Computed values

HgCd<sub>3</sub>Se<sub>4</sub> [Amm2]; MS2; calculated band gap: 0.4 eV
Zn<sub>3</sub>S<sub>2</sub>Se [P3m1], (11-20) surface, 7.7 Å film; PBEsol+D3(BJ); calculated band gap: 2.2 eV
ZnAuPdSc [F-43m]; HISS+SOC; calculated band gap: 0.0 eV
HgTl<sub>2</sub>SiSe<sub>4</sub> [I-42m]; r²SCAN; calculated band gap: 1.2 eV
GaCoZr<sub>2</sub> [P2<sub>1</sub>/m], (010) surface, 7.5 Å film; LDA; calculated band gap: 0.0 eV
TiSi<sub>2</sub>C<sub>3</sub> [P3m1], (11-20) surface, 9.4 Å film; r2SCAN+rVV10; calculated band gap: 0.9 eV
ZrCu<sub>4</sub>S<sub>4</sub> [I-42m], (001) surface, 16.0 Å film; HSE06; calculated band gap: 2.4 eV
ZrTiSn, (001) film, about 8 Å thick (on the ordered crystal's own axes), with Ga for the outermost Sn; PBEsol; calculated band gap: 0.0 eV
MgSc6Ir5 [Immm]; r2SCAN+SOC; calculated band gap: 0.0 eV
AuSrAs [I4<sub>1</sub>md], (100) surface, 8.8 Å film; HSE06; calculated band gap: 0.0 eV
RhIr<sub>2</sub> [P-3m1]; HSEsol; calculated band gap: 0.0 eV
Sr<sub>3</sub>As<sub>2</sub> (strontium arsenide) [Immm]; HSE06; calculated band gap: 0.7 eV
CdGeO3 [C2/c], (001) surface, 10.5 Å film; N12-SX; calculated band gap: 3.0 eV
VCsS<sub>3</sub>, (100) surface slab, about 10 Å thick (on the ordered crystal's own axes), with Se for the outermost S; PBEsol+DMFT; calculated band gap: 0.0 eV
ScSr<sub>2</sub>O<sub>3</sub>F [P4/nmm], (100) surface, 10.1 Å film; r2SCAN+D3(BJ)-ATM; calculated band gap: 3.2 eV; vs expt.: bulk ScSr2O3F (K2MgF4-type layered perovskite, I4/mmm): band gap = 5.38 eV (powder, diffuse reflectance spectroscopy)
Pt<sub>7</sub>V [I4/mmm], (100) surface, 3.9 Å film; PBEsol+DMFT; calculated band gap: 0.0 eV
Cu<sub>2</sub>GeSSe<sub>2</sub> [Imm2]; HSE06; calculated band gap: 0.0 eV
NbTeSeI<sub>2</sub> [C2/m], 2D form, 1 layer; HSE06+D3; calculated band gap: 2.0 eV
NaSrBi [P-62m]; sX-LDA; calculated band gap: 0.4 eV
Na<sub>2</sub>CsF<sub>3</sub> [Immm]; HSE06; calculated band gap: 7.7 eV
rhombohedral barium cerate, (11-20) surface, 9.4 Å film; r²SCAN; calculated band gap: 2.3 eV; vs expt.: bulk BaCeO3 (Pnma): optical gap = 4.1 eV (at an unstated temperature, by optical absorption spectroscopy)
W<sub>2</sub>P<sub>3</sub> [C2/m], (001) surface, 7.6 Å film; EV93; calculated band gap: 0.0 eV
AlPt<sub>5</sub> [C2/m], (100) surface, 22.9 Å film; BEEF-vdW; calculated band gap: 0.0 eV
MnScCsBr<sub>6</sub> [P312], (11-20) surface, 10.2 Å film; HSE06; calculated band gap: 3.9 eV